compound; space group; case; lab value; method; atomic volume [Å³ per atom]
Hf3Si3N8; #166; -; -; DFT-PBEsol; 10.7
rutile SnO2; P42/mnm; +0.5% biaxial strain in the (001) plane; unstrained SnO2 (P42/mnm): volume = 11.91 Å³/atom (diffraction); rigid-ion Morse (force field); 12.1